First-principles data

Q: What does PBEsol give for TiPt2Ga (P63/mmc)?
A: The intrinsic resistivity at 300 K is 32 μΩ·cm.

In the lab, unstrained Na (bcc, Im-3m) shows a resistivity of 4.2 μΩ cm (273 K).
Q: What does r2SCAN give for bcc Na (biaxial ε∥ = -0.75%, (111) plane)?
A: The intrinsic resistivity at 300 K is 3 μΩ·cm.

Q: What does r2SCAN give for Zr2PdAuCu2In2 (P-4m2) (on the lattice of Zr2PdNiCu2In2)?
A: The intrinsic resistivity at 300 K is 18 μΩ·cm.

Q: What does PBEsol give for CaPd7 (Fm-3m)?
A: The intrinsic resistivity at 300 K is 15 μΩ·cm.

Q: What does r2SCAN give for Mg2TaIn (P4/mmm)?
A: The intrinsic resistivity at 300 K is 12 μΩ·cm.

Q: What does r2SCAN give for PdNiAgIn2 (P3m1) (4 GPa)?
A: The intrinsic resistivity at 300 K is 10 μΩ·cm.

Q: What does PBEsol give for RhAgCu4 (F-43m)?
A: The intrinsic resistivity at 300 K is 9 μΩ·cm.

Task: estimate the PBEsol result for SrCuSi3 (I4mm).
Answer: intrinsic resistivity at 300 K 14 μΩ·cm

Task: estimate the PBEsol result for Mo4CuGa (I422).
Answer: intrinsic resistivity at 300 K 80 μΩ·cm

Task: estimate the r2SCAN result for MgNi2Al (P6_3/mmc).
Answer: intrinsic resistivity at 300 K 10 μΩ·cm

Q: What does PBEsol give for AlZr2Au3 (P4/mmm) (on the lattice of MgZr2Au3)?
A: The intrinsic resistivity at 300 K is 21 μΩ·cm.

Q: What does r2SCAN give for Ti2Si (P-62m)?
A: The intrinsic resistivity at 300 K is 28 μΩ·cm.

Task: estimate the r2SCAN result for NbSi2C3 (P6_3mc) (remark: doubtful).
Answer: intrinsic resistivity at 300 K 213 μΩ·cm

Task: estimate the r2SCAN result for TiTaVRh (F-43m).
Answer: intrinsic resistivity at 300 K 22 μΩ·cm

Task: estimate the PBEsol result for CoNi3Si8 (Pm-3m) (ε_[110] = -1.5%, uniaxial).
Answer: intrinsic resistivity at 300 K 8 μΩ·cm

Q: What does r2SCAN give for TiTaAlC (P6_3mc)?
A: The intrinsic resistivity at 300 K is 16 μΩ·cm.

Experimentally, unstrained CaSi (Cmcm) has a resistivity of 282 μΩ cm (polycrystal, 273 K).
Q: What does r2SCAN give for CrB-type CaSi (Cmcm) (-3% uniaxial strain along [100])?
A: The intrinsic resistivity at 300 K is 29 μΩ·cm.

Task: estimate the PBEsol result for YSc3C2Se2 (P3m1) (on the lattice of YSc3C2S2) (remark: doubtful).
Answer: intrinsic resistivity at 300 K 43 μΩ·cm

Task: estimate the r2SCAN result for IrZn6 (Fm-3m).
Answer: intrinsic resistivity at 300 K 36 μΩ·cm

Q: What does r2SCAN give for La2SbTe (R3m)?
A: The intrinsic resistivity at 300 K is 68 μΩ·cm.

Task: estimate the r2SCAN result for YTiIr2 (P4/mmm).
Answer: intrinsic resistivity at 300 K 35 μΩ·cm

Q: What does PBEsol give for TiRu2RhAl2 (Cmmm)?
A: The intrinsic resistivity at 300 K is 8 μΩ·cm.

Task: estimate the PBEsol result for WMoCo2 (Cmmm).
Answer: intrinsic resistivity at 300 K 7 μΩ·cm

Task: estimate the PBEsol result for Au2Sn (I4/mcm).
Answer: intrinsic resistivity at 300 K 19 μΩ·cm

Q: What does r2SCAN give for RuCuNiAl3 (P3m1)?
A: The intrinsic resistivity at 300 K is 17 μΩ·cm.

Task: estimate the r2SCAN result for W3Si4 (I4/mmm).
Answer: intrinsic resistivity at 300 K 20 μΩ·cm

Task: estimate the PBEsol result for HfTaGe (Ima2).
Answer: intrinsic resistivity at 300 K 30 μΩ·cm

Task: estimate the PBEsol result for BaSrLi (I4mm).
Answer: intrinsic resistivity at 300 K 49 μΩ·cm

Q: What does r2SCAN give for NbTiSi2 (Pmn2_1)?
A: The intrinsic resistivity at 300 K is 28 μΩ·cm.

Q: What does r2SCAN give for Ta4NbVN6 (P-6) (remark: doubtful)?
A: The intrinsic resistivity at 300 K is 28 μΩ·cm.

Q: What does PBEsol give for BaCaZnAu2 (I-4m2)?
A: The intrinsic resistivity at 300 K is 61 μΩ·cm.

Q: What does r2SCAN give for W3Ti (Pm-3n)?
A: The intrinsic resistivity at 300 K is 68 μΩ·cm.